First-principles data

PBEsol+D3 gives Hg2STe in R3m a calculated band gap of 0.00 eV. GGA-PBE predicts that PdTiGe2 in Pmm2 has a calculated band gap of 0.00 eV. HSE gives Sc2AlN3 in Immm a calculated band gap of 1.60 eV. As measured, CsSnI2Br (phase not stated) has an optical gap of 1.37 eV (Tauc plot). r²SCAN gives CsSnI2Br perovskite in P4/mmm (P4/mmm order) a calculated band gap of 0.44 eV. PBE+D3(BJ) gives AlBN2 in P-3m1 (external pressure of 4.5 GPa) a calculated band gap of 1.47 eV. In the lab, AlN (2H, P63mc) shows a band gap of 6.2 eV (direct). GW (G0W0@PBE) gives AlN in P63/mmc a calculated band gap of 3.27 eV. When unstrained InS (β, orthorhombic, Pnnm) is measured, the band gap is 2.07 eV (indirect). HSE06@PBE predicts that InS in R3m (in the unit cell of InSe) has a calculated band gap of 0.88 eV. Experiment gives CaSi2 (Cc type, tetragonal) a band gap of 0 eV (a metal, no gap). HSEsol predicts that CaSi2 in P4132 (remark: doubtful: the step to a band edge, which was taken from another method's bands, may not hold here) has a calculated band gap of 0.00 eV. r2SCAN+D4 predicts that ordered ZnSe0.6Te0.4 in Imm2 (-1% uniaxial strain parallel to [001]) has a calculated band gap of 1.37 eV. LDA gives Ca2BiNbO6 in Pmm2 a calculated band gap of 1.43 eV. Measurements on WTe2 (1T' monolayer, Pmn21) find a band gap of 0.06 eV (monolayer, film, ARPES). LDA predicts that WTe2 in Pnma has a calculated band gap of 0.00 eV. revPBE+D3(BJ) predicts that Ga3Al3As2Sb4 in Cm (remark: doubtful: so small a gap may close between the k-points) has a calculated band gap of 0.02 eV. LDA predicts that CoNi2Ge6 in P-3m1 has a calculated band gap of 0.00 eV. GLLB-SC gives Zn4SSe2Te in P3m1 ((0001) plane strained biaxially by +2.4%, remaining dimensions unchanged) a calculated band gap of 0.91 eV. Measurements on Ti0.5Zr0.5O2 (alloy, Pbcn) find a band gap of 3.65 eV (diffuse reflectance at room temperature). GW (G0W0@PBE) gives ordered Ti0.5Zr0.5O2 in R-3m a calculated band gap of 2.89 eV. GGA-PBE gives MgCoTi2O6 in R3 (under uniaxial strain of +3.6% in the [1-100] direction, other dimensions fixed) a calculated band gap of 0.53 eV. GGA-PBEsol predicts that Hf2WMo3N6 in P3m1 (external pressure of 6 GPa) has a calculated band gap of 0.00 eV. GW (G0W0@PBE) predicts that Li2CaGeO4 in I-42m (-1.5% biaxial strain in the (001) plane, other dimensions held) has a calculated band gap of 6.92 eV. r2SCAN+rVV10 predicts that Ti2SiGeN4O2 in P1 (under biaxial strain of -1% in the (001) plane) has a calculated band gap of 2.84 eV. Experimentally, unstrained LaPt5 (CaCu5 type, P6/mmm) has a band gap of 0 eV (a metal, no gap). PW91 predicts that LaPt5 in P6/mmm (under biaxial strain of +3% in the (0001) plane) has a calculated band gap of 0.00 eV. TPSS predicts that Y3Sc2In3N8 in Pm (-1.5% uniaxial strain parallel to [010]) has a calculated band gap of 1.23 eV. As measured, unstrained AlPO4 (phase not stated) has an optical gap of 8.1 eV. PBE0@PBE gives berlinite (AlPO4) in P3121 (-2.4% biaxial strain in the (11-20) plane, other dimensions held) a calculated band gap of 8.66 eV. LDA gives a 2D sheet of NiPS3 (biaxial strain ε_∥ = +1.5%) (remark: doubtful) a calculated band gap of 0.00 eV. GGA-PBE gives Sn2PO4Cl in Ama2 (+1.6% biaxial strain in the (001) plane) a calculated band gap of 2.61 eV. GGA-PBEsol predicts that CoAg2Cu2 in R3m (under biaxial strain of +1.5% in the (0001) plane) has a calculated band gap of 0.00 eV. HSE06@PBE gives ordered SnS1.5Se0.5 in Ima2 (under biaxial strain of -0.5% in the (001) plane) a calculated band gap of 1.48 eV. LDA gives Ru2PtNi in Cmmm a calculated band gap of 0.00 eV. LDA gives ordered Ge0.75Si0.25 in P-6m2 (under uniaxial strain of +3% in the [0001] direction, other dimensions fixed) a calculated band gap of 0.00 eV. GGA-PBE predicts that B3N2P in Cm has a calculated band gap of 1.18 eV. r²SCAN predicts that calcite-type VBO3 in R-3c has a calculated band gap of 0.30 eV. Measurements on SiC (2H, P63mc) find a band gap of 3.2 eV. LDA predicts that SiC in Ama2 has a calculated band gap of 0.00 eV. GGA-PBEsol gives ZrSi2O6 in C2 (+2.4% uniaxial strain along [010]) a calculated band gap of 5.17 eV.